DFT results

## N1 Sc3 Sn1 (space group Pm-3m)
PBEsol results
mean atomic volume: 17.1 Å³ per atom

## ordered In0.5Al0.5N (space group P3m1)
r2SCAN results
mean atomic volume: 12.9 Å³ per atom

## magnetite (Fe3O4), ε_biax = -1.2% in the (001) plane
PBE results
remark: not the ground state
mean atomic volume: 10.9 Å³ per atom
measured: unstrained Fe3O4 (Fd-3m): volume = 10.49 Å³/atom (diffraction)

## Al2 Ta1 Ti1 (space group P4/mmm)
PBEsol results
mean atomic volume: 16.1 Å³ per atom

## Bi2 Cd1 S4 (space group I-42d), under 2 GPa
PET-OMat-S (machine-learned potential) results
mean atomic volume: 25.8 Å³ per atom

## Al5 B1 N8 Y2 (space group P3m1), under 6 GPa
PBE results
mean atomic volume: 11.4 Å³ per atom

## Bi1 Na1 S2 (space group R-3m), ε_biax = -0.5% in the (0001) plane
PBE+D3(BJ) results
mean atomic volume: 23.1 Å³ per atom

## Ti3 Zn1 (space group Pmm2), ε_biax = +0.75% in the (001) plane
PET-OMat-S (machine-learned potential) results
mean atomic volume: 16.6 Å³ per atom

## O5 Sn1 W1 (space group Cc)
PET-OMat-S (machine-learned potential) results
mean atomic volume: 12.6 Å³ per atom

## Al1 P1 (space group P-6m2)
PBEsol results
mean atomic volume: 16.4 Å³ per atom

## As1 Cd1 I1 Zn1 (space group R3m)
LDA results
mean atomic volume: 27.9 Å³ per atom

## Hf1 Mn2 O6 Ti1 (space group R3)
PBE results
mean atomic volume: 11.7 Å³ per atom

## Ga2 Zr3 (space group P4/mbm), ε_biax = -0.75% in the (001) plane
PET-OMAD-S (machine-learned potential) results
mean atomic volume: 19.3 Å³ per atom
measured: unstrained Ga2 Zr3 (P4/mbm): volume = 19.94 Å³/atom (diffraction)

## Cr2 O7 Sc2 (space group I41/amd)
PBE+U results
mean atomic volume: 10.5 Å³ per atom

## Mo (space group Im-3m)
PBEsol results
mean atomic volume: 15.3 Å³ per atom
measured: volume = 15.59 Å³/atom (diffraction)

## Cu1 Ga1 S1 Se1 (space group Cc)
PET-OMat-S (machine-learned potential) results
mean atomic volume: 20.8 Å³ per atom

## As1 Ga1 In1 N1 (space group R3m)
AM05 results
mean atomic volume: 19.3 Å³ per atom

## rhombohedral ScCuO2, under 3 GPa
rigid-ion Morse (force field) results
mean atomic volume: 12.5 Å³ per atom
measured: ScCuO2 (R-3m) at ambient pressure: volume = 12.75 Å³/atom (diffraction)

## Cl6 In1 Li1 Tl2 (space group P-3m1), under 2 GPa
PET-OMat-S (machine-learned potential) results
mean atomic volume: 25.3 Å³ per atom

## ordered Hf0.5Ti0.5O2 (space group I-4m2)
PBE results
mean atomic volume: 12.8 Å³ per atom

## MnFe6Co (space group P4/mmm), P4/mmm order with 0% unlike pairs
PBE results
mean atomic volume: 11.4 Å³ per atom

## SnMoO5 (space group Amm2)
PET-OMAD-S (machine-learned potential) results
mean atomic volume: 13.9 Å³ per atom

## Co9 Nb1 Ta2 (space group P-3m1), under 7.5 GPa
PBEsol results
mean atomic volume: 11.2 Å³ per atom

## Li1 Na1 O6 Ta2 (space group R32)
SevenNet-l3i5 (machine-learned potential) results
mean atomic volume: 11.6 Å³ per atom